{"compound": "m-hafnium oxide", "system": "Ir interstitial (Ir_i), total magnetic moment 1 μB for q = 0 and 0 μB for q = -1, metastable configuration at q = 0", "method": "DD-r2SCAN", "remark": "one charge is never the lowest (negative U); the host also self-traps holes; such values missed their lab check", "0 K emission peak width (FWHM) for capture of a VBM hole by the -1 charge state [eV]": 0.50}
{"compound": "single gas-phase pair of neutral C and La atoms", "system": "lowest-energy electronic solution found, head-on encounter, energy as ECM", "method": "scalar-relativistic ωB97M-V", "remark": "not checked against measurements", "minimum approach distance at an energy of 1 eV [Å]": 1.437, "minimum approach distance at an energy of 3 eV [Å]": 1.388, "minimum approach distance at an energy of 10 eV [Å]": 1.277, "minimum approach distance at an energy of 30 eV [Å]": 1.115, "minimum approach distance at an energy of 100 eV [Å]": 0.884, "minimum approach distance at an energy of 300 eV [Å]": 0.652}
{"compound": "otherwise H-covered 4H-SiC(000-1)", "system": "reaction SiH2(g) + CH3* → CH2(SiH3)* (insertion in a surface bond) at a surface C atom, a neighbouring C bears H, 0.98 nm² cell", "method": "transition-state theory on ωB97M-V//r2SCAN+rVV10 with a CCSD(T) cluster correction", "remark": "not checked against measurements; a structure isn't fully relaxed", "common logarithm of the barrier-crossing frequency per free site, in s⁻¹, from the gas at 1 Torr and 1100 °C": 0.4, "common logarithm of the barrier-crossing frequency per free site, in s⁻¹, from the gas at 1 Torr and 1350 °C": 0.8, "common logarithm of the barrier-crossing frequency per free site, in s⁻¹, from the gas at 1 Torr and 1600 °C": 1.2}
{"compound": "InGaZnO4", "space_group": "P2/m", "system": "Hf on In's site next to interstitial O, Ga and Zn ordered in rows, charge +2, spin 1/2, on the In site with 6 O at a mean 2.19 Å, about Cs symmetry, nucleus: O with 1 Zn at 2.03 Å, 1 Hf at 2.17 Å and 2 In at 2.17 to 2.19 Å, 2.67 Å from the atom with the most spin, mean of 2 alike", "method": "PBEsol on HSE06 geometries", "remark": "the sign means little, as η is near 1", "¹⁷O quadrupole coupling constant [MHz]": 0.62}
{"compound": "amorphous Al2O3 with 7.2 OH per nm²", "system": "H2 adsorbed on a full inhibitor layer of CF3COOH (bound by CF3COOH + OH* → C2O2F3* + H2O; 3.6 per nm²), 1.11 nm² cell, gas at 10 Pa", "method": "transition-state theory on rev-vdW-DF2//r2SCAN+rVV10", "remark": "r2SCAN+rVV10 missed its lab check on layers' densities and losses; one patch of a glass that a learned potential made; the slab has a lower form", "log10 θeq of the intact molecule at 250 °C, neglecting reactions": -8.2}
{"compound": "LiCu2Ge", "space_group": "Fm-3m", "method": "DFT (PBEsol)", "unit-cell parameter a [Å]": 5.806, "lab value": "a = 5.892 Å (diffraction)"}
{"compound": "Ni5Al3", "space_group": "Cmmm", "system": "chemical (antisite) disorder, S_LRO = 0.00, versus 1 for the ordered crystal and 0 for random site occupancy, static ions, orientational average", "method": "r2SCAN + Kubo-Greenwood on PBEsol geometries", "remark": "not checked against measurements; a cell changed shape, which a film might not allow", "ρ0 [μΩ cm]": 64.3}
{"compound": "SiH3N(CH3)2(ads) on Mo(110)", "method": "detailed balance with unit sticking on optB88-vdW//rev-vdW-DF2", "remark": "the same calculation in rev-vdW-DF2 missed its lab check on binding energies; some starts fell apart, so it may be short-lived", "log10 of the desorption rate constant in s⁻¹ at 200 °C": -11.4, "log10 of the desorption rate constant in s⁻¹ at 300 °C": -6.2, "log10 of the desorption rate constant in s⁻¹ at 400 °C": -2.5}
{"compound": "amorphous Si3N4 surface with 4.3 NH2 nm⁻² and 4.3 NH nm⁻²", "system": "reaction [CHO2]* + Ru(tmm)(CO)3 → [CHO2]Ru(tmm)(CO)2* + CO (Ru(tmm)(CO)3 = tricarbonyl(trimethylenemethane)ruthenium) at a full inhibitor layer of HCOOH (bound by HCOOH + NH2* → CHO2* + NH3; 4.3 per nm²), at a gas pressure of 10 Pa, in a 1.16 nm² simulation cell", "method": "transition-state theory on r2SCAN+rVV10", "remark": "not checked against measurements; an unconfirmed saddle; its edge-sharing tetrahedra may be unusually reactive; one patch of a glass that a learned potential made; the slab has a lower form; with estimated vibrations", "lg(r_net / s⁻¹) per site, competing pathways excluded, T = 150 °C": -15.6, "lg(r_net / s⁻¹) per site, competing pathways excluded, T = 250 °C": -12.6, "lg(r_net / s⁻¹) per site, competing pathways excluded, T = 350 °C": -10.6}
{"compound": "a free-standing (-111) film of 5 cation layers cut from monoclinic (P21/c) ZrO2", "system": "with 3 HCl taken up on each face per 44 Å² cell", "method": "LDA on r2SCAN+rVV10 geometries", "remark": "not checked against measurements", "E_surf (mean of both faces, relative to the crystal and free HCl at 0 K) [J/m^2]": -0.56, "energy with respect to the bulk monoclinic (P21/c) phase and isolated HCl at 0 K [meV per cation]": -154.2, "[E(slab + n HCl) − E(bare slab) − n E(HCl)]/n [eV]": -1.709}
{"compound": "titanium disilicide", "space_group": "Fddd", "system": "free-standing (001) slab, 1.7 nm thick,, axes chosen so that a < b < c, 8-atomic-layer slab, ordered nitrogen overlayer on the upper surface, coverage 5.1 atoms nm⁻², 300 K, current in the [1-10] direction", "method": "RPBE on rescaled r2SCAN geometries", "remark": "not checked against measurements; functionals differ widely on its moments", "G_ball/W [G₀/nm]": 9.87, "area-normalized ballistic conductance [×10¹⁵ S/m²]": 0.444, "ballistic conductance per unit area relative to bulk": 0.724, "conductivity normalised by its bulk value at the same constant τ": 0.446, "G_bal/G_bal,clean along the same crystal direction": 0.940}
{"compound": "Ru5 cluster adsorbed on clean IrO2(110)", "system": "most stable horizontal arrangement", "method": "r2SCAN+rVV10", "remark": "may include a change of the surface itself; the thin slab distorts", "minimum intra-cluster Ru-Ru bond length [Å]": 2.27, "nearest-neighbour distance to surface O [Å]": 1.98, "net atomic charge summed over the cluster, Bader method [e]": 2.35, "Hirshfeld net spin population N↑ − N↓ of the cluster [μ_B]": 2.0, "adhesion energy from a single-point free-cluster reference at the supported geometry (positive if bound) [eV]": 14.45}
{"compound": "single gas-phase pair of neutral Y and Hg atoms", "system": "state: lowest found, energy reference: free atoms", "method": "scalar-relativistic LDA", "remark": "not checked against measurements", "interatomic potential energy U(r) at r = 1.4 Å [eV]": 48.50, "interatomic potential energy U(r) at r = 1.5 Å [eV]": 32.70, "interatomic potential energy U(r) at r = 1.6 Å [eV]": 22.15, "interatomic potential energy U(r) at r = 1.8 Å [eV]": 10.13, "interatomic potential energy U(r) at r = 2 Å [eV]": 4.416, "interatomic potential energy U(r) at r = 2.2 Å [eV]": 1.683}
{"compound": "hydrogenated amorphous silicon carbonitride (SiCN:H) with 39% H (modelled as Si36N22C28H54)", "system": "reaction Si-N + NH3 → Si-NH2 + H-N of one molecule with one Si-N bond, at one 1.79 Å bond picked for a low product, with the attacked Si bonded to 4 N, and the leaving N to 3 Si at angles of 112° and 127° to the bond", "method": "rev-vdW-DF2 on r2SCAN+rVV10 geometries", "remark": "the same calculation in r2SCAN+rVV10 missed its lab check on reaction energies; the glass is a bond-switching model", "reaction energy relative to the gas-phase molecule and the pristine glass (negative = exothermic) [eV]": -0.92}
{"compound": "α-quartz SiO2", "space_group": "P3221", "system": "F on O's site next to Zr on Si's site, charge +1, atom: Zr with 6 O at 1.90 to 2.83 Å, part of the defect", "method": "PBEsol ΔSCF on r2SCAN geometries", "remark": "such values missed their lab check, which had only other elements", "Zr 3d core-level shift with respect to Zr_Si in the 0 charge state [eV]": 1.51}
{"compound": "reaction Ru(acac)3(g) + 9 HCOOH(g) → Ru(s) + 24 CO(g) + 39/2 H2(g)", "system": "acac: acetylacetonate", "method": "RPBE//rev-vdW-DF2", "remark": "this method missed its lab check, putting depositions too far uphill", "E_elec(products) − E_elec(reactants) [eV]": 26.05, "Gibbs free energy of reaction at 200 °C and 1 bar partial pressure of each gas [eV]": -1.62, "Gibbs free energy of reaction at 300 °C and 1 bar partial pressure of each gas [eV]": -6.29, "Gibbs free energy of reaction at 400 °C and 1 bar partial pressure of each gas [eV]": -10.97}